Calculated properties

Within DFT-PBEsol, Rb4HfSe4 [P-43m] is found to have an atomic volume of 36.7 Å³ per atom.
cubic perovskite KNiF3 [Pm-3m] (-1.2% uniaxial strain along [110]) was studied in DFT-PBE, where its atomic volume equals 13.3 Å³ per atom.
hexagonal La2O3 [P-3m1] (-1% uniaxial strain along [0001]) was studied in SevenNet-l3i5+D3(BJ) (machine-learned potential), where its atomic volume equals 16.1 Å³ per atom. When unstrained La2O3 (Ia-3) is measured, the volume is 18.62 Å³/atom (diffraction).
WReO6 [P4/mmm] (-3.6% biaxial strain parallel to (001)) was studied in SevenNet-0 (machine-learned potential), where its atomic volume equals 13.1 Å³ per atom.
Within DFT-PBEsol, ZrWN2 [P4/mmm] (at p = 4.5 GPa) is found to have an atomic volume of 10.6 Å³ per atom.
BaSrTiSnO6 [Pmmm] (at p = 5 GPa) was studied in DFT-PBE, where its atomic volume equals 13.0 Å³ per atom.
Ni3O4 spinel was studied in DFT-r2SCAN, where its atomic volume equals 9.3 Å³ per atom.
Within DFT-PBEsol, GaTa [Cmmm] is found to have an atomic volume of 16.3 Å³ per atom.